Calculated properties

crystal & symmetry & case & measured & theory & volume [Å³ per atom] \\
\hline
Mg$_2$In$_2$Te$_5$ & P-3m1 & - & - & DFT (r2SCAN) & 33.2 \\
Pd$_7$Sn$_4$ & P3$_1$21 & - & - & DFT (r2SCAN) & 17.4 \\
Dy$_4$S$_3$Br & P6$_3$/mmc & - & - & DFT (r2SCAN) & 22.0 \\
NaAg$_5$ & P6/mmm & - & - & DFT (r2SCAN) & 20.6 \\
CuAlOSe & P4/nmm & - & - & DFT (r2SCAN) & 15.4 \\
LiWRu$_2$ & Fm-3m & - & - & DFT (r2SCAN) & 13.5 \\
10H-silicon carbide & P3m1 & - & volume 10.34 Å³/atom (diffraction) & DFT (r2SCAN) & 10.3 \\
YWN$_2$ & Pnma & - & - & r2SCAN+rVV10 & 11.9 \\
UFeAl & Amm2 & - & - & DFT (r2SCAN) & 17.4 \\
ordered Mg$_{0.5}$Cd$_{0.5}$SiAs$_2$ & I-4 & - & - & r2SCAN+rVV10 & 23.4 \\
BiTiNbO6 & Pna21 & - & - & DFT (r2SCAN) & 12.3 \\
TiOsGe & Ima2 & - & - & DFT (r2SCAN) & 15.0 \\
SrMg2Bi2 & P-3m1 & - & - & hybrid DFT (HSE06) & 32.0 \\
Fe$_{47}$ZnGe$_{16}$ & I4/mmm & - & - & DFT (r2SCAN) & 12.3 \\
K16Na16ThO3(TeO3)15 & P3 & no spin & - & DFT (r2SCAN) & 18.0 \\
HgGa$_4$As$_4$Se & Cm & - & - & HSE06+D3 & 23.1 \\
bismuthyl nitrate & Aem2 & - & - & r2SCAN+rVV10 & 13.1 \\
ordered AgIn$_{0.5}$Ga$_{0.5}$TeSe & C2 & - & - & DFT (r2SCAN) & 29.3 \\
GeAsTe$_3$ & R-3 & - & - & r2SCAN+rVV10 & 30.1 \\
LaSnO & P4/nmm & - & - & DFT (r2SCAN) & 23.5 \\
Zr$_3$Ga$_2$ & P4/mbm & - & volume 19.94 Å³/atom (diffraction) & DFT (r2SCAN) & 20.0 \\
Ti$_2$Zn$_2$In & P4/m & - & - & r2SCAN+rVV10 & 16.4 \\
Re$_4$As$_6$Se$_3$ & R3m & - & - & r2SCAN+rVV10 & 19.2 \\
Nb$_6$PdGa & Pm-3 & - & - & revTPSS & 17.0 \\